Computed values

Compound & Space group & Theory & Cell volume per atom [Å³/atom] & experiment \\
\hline
silicon dicarbodiimide & Pn$\bar{3}$m & r²SCAN+rVV10 & 20.9 & - \\
Sr$_{24}$Sb$_{7}$(BO$_{3}$)$_{8}$As & P$\bar{3}$m1 & r²SCANh & 20.9 & - \\
Ti2VO5 & Cc & r²SCANh & 10.5 & - \\
Ca$_{2}$Cu$_{2}$Ga & Immm & r2SCAN meta-GGA & 20.4 & - \\
MnFe$_{4}$B$_{2}$P & I4/mcm & r2SCAN meta-GGA & 9.8 & - \\
Y$_{5}$Pd$_{2}$Te$_{2}$ & Cmce & r2SCAN meta-GGA & 26.5 & - \\
BaSrZrNbO$_{6}$ & F$\bar{4}$3m & DFT (PBEsol) & 13.8 & - \\
Ho$_{2}$SiI$_{2}$ & R$\bar{3}$m & r²SCAN+rVV10 & 31.6 & - \\
lithium metasilicate & Cmc2$_{1}$ & r²SCAN+rVV10 & 9.7 & volume = 9.84 Å³/atom (diffraction) \\
CaPtZn & Pnma & r2SCAN meta-GGA & 19.6 & - \\
BiTeO$_{4}$ & Cc & r2SCAN meta-GGA & 14.0 & - \\
lanthanum monogermanide & Pnma & r2SCAN meta-GGA & 27.0 & LaGe (Cmcm): volume = 26.46 Å³/atom (diffraction) \\
Li$_{16}$Mn$_{7}$MoTe$_{8}$O$_{48}$ & R3 & HSE06 hybrid DFT & 9.5 & - \\
Sc2AuAl3 & Pmm2 & r²SCAN+rVV10 & 18.3 & - \\
Ni$_{5}$ZrO$_{4}$(BO$_{3}$)$_{2}$ & Pnma & r2SCAN meta-GGA & 9.7 & - \\
cubic antiperovskite Mg$_{3}$SbN & - & r2SCAN meta-GGA & 16.4 & - \\
Cu6InGe & Pmm2 & DFT (PBEsol) & 12.9 & - \\
neodymium oxyselenide & P$\bar{3}$m1 & optB86b-vdW & 19.4 & volume = 19.12 Å³/atom (diffraction) \\
Sc$_{2}$GaTe & Cmcm & DFT (PBEsol) & 21.7 & - \\
La5Ir19P12 & P-62m & DFT (PBEsol) & 15.5 & - \\
Hg$_{3}$ZnSe$_{4}$ & I$\bar{4}$2m & r²SCANh & 27.4 & - \\
lithium thiophosphate & I$\bar{4}$2m & r2SCAN meta-GGA & 19.5 & - \\
CdZn15Ge16P32 & I-4 & r2SCAN meta-GGA & 20.1 & - \\
Cu$_{2}$CdSnTe$_{2}$S$_{2}$ & Fmm2 & r2SCAN meta-GGA & 25.5 & - \\
Mn$_{5}$Ge & Amm2 & r2SCAN meta-GGA & 14.5 & - \\
Ba$_{2}$Nb$_{5}$O$_{9}$ & P4/mmm & r²SCAN+rVV10 & 13.3 & volume = 13.29 Å³/atom (diffraction) \\
AuInSe$_{2}$ & I$\bar{4}$2m & r²SCAN+rVV10 & 27.8 & - \\
Zr$_{2}$Co$_{12}$Si$_{7}$ & P$\bar{6}$ & r2SCAN meta-GGA & 11.9 & - \\
Bi$_{2}$SnSe$_{4}$ & R$\bar{3}$m & r2SCAN meta-GGA & 29.4 & - \\
Pd$_{6}$CuSn$_{2}$ & C2/m & r2SCAN meta-GGA & 15.6 & - \\
Zr$_{6}$GaTe$_{2}$ & P$\bar{6}$2m & r2SCAN meta-GGA & 21.9 & - \\
Ti$_{2}$Ge & P$\bar{6}$2m & r2SCAN meta-GGA & 16.2 & - \\